1T-PtS2 (P-3m1), +3% biaxial strain in the (10-10) plane; PET-OMat-S+D3(BJ) (machine-learned potential); volume 18 Å³/atom; vs measured: unstrained PtS2 (P-3m1): volume 18.26 Å³/atom (diffraction)
tetragonal Ba₂SrAlO (barium strontium aluminum oxide) (P4/mmm, no. 123), constrained to the Ba₂SrInO lattice; LAK; density of states N(E) averaged over approximately E_F ± 0.2 eV 0.652 states/eV per atom
cubic intermetallic Nb₇Ni (Im3̄m, no. 229); BEEF-vdW; calculated E_g 0.0 eV
orthorhombic intermetallic Cr₂NiSn₃ (Cmmm, no. 65); PBEsol; net magnetization 0.8 μB/atom
rhombohedral intermetallic Sr₂CoAl (R3m, no. 160); r2SCAN; ΔH_f 0.1 eV/atom
tetragonal Co₃Ir₂Si₅ (cobalt iridium silicide) (P4/mmm, no. 123); PBEsol; density of states N(E) averaged over approximately E_F ± 0.2 eV 0.707 states/eV per atom; electron spin polarization in an energy window around E_F -21.60 %; highest spin magnetic moment among all atomic sites 0.246 Bohr magnetons
triclinic BaP₁₀Si₇ (P1, no. 1); PBEsol; calculated E_g 0.6 eV
orthorhombic ordered Ga₀.₂₅Al₀.₇₅P₀.₅As₀.₅ (Cmm2, no. 35); BEEF-vdW; ΔE relative to the Amm2 configuration 0.240 meV atom⁻¹
MgHg2Te3 (Imm2); PET-MAD-S 1.6 (machine-learned potential); volume 35 Å³/atom
cubic IrSbTe (P2₁3, no. 198), +1% (111) biaxial strain; PBEsol; direction-averaged hole mass m_h (harmonic mean) 0.273 m_e; E_strained − E_unstrained 3.383 meV atom⁻¹; half-trace of the in-plane stress tensor (compression negative) 2.458 GPa
monoclinic C₇H₁₁NO₄ (P2₁, no. 4), P = 4 GPa; vdW-DF3-opt1; direction-averaged hole mass m_h (harmonic mean) 2.125 m_e
monoclinic RbK₂Ag₃C₆ (rubidium potassium silver carbide) (C2/m, no. 12); PBEsol; direction-averaged hole mass m_h (harmonic mean) 0.986 m_e
monoclinic ordered IrSnSe₀.₅S₀.₅ (Pc, no. 7), -1.2% (010) biaxial strain; HSE06; volume 19 Å³/atom
monoclinic intermetallic TaNb₂Co₂Al₇ (Cm, no. 8), +0.75% strain applied along the [010] axis; r2SCAN; volume 15 Å³/atom
orthorhombic Cs₂S₂Se (Cmc2₁, no. 36), -1% strain applied along the [001] axis; r2SCAN; direction-averaged hole mass m_h (harmonic mean) 3.183 m_e; E_strained − E_unstrained 0.245 meV atom⁻¹; uniaxial stress (tension positive) -0.171 GPa
rhombohedral ordered GeS₀.₅Te₀.₅ (R3m, no. 160), +1.5% (0001) biaxial strain; PBEsol; E_strained − E_unstrained 3.291 meV atom⁻¹; half-trace of the in-plane stress tensor (compression negative) 1.638 GPa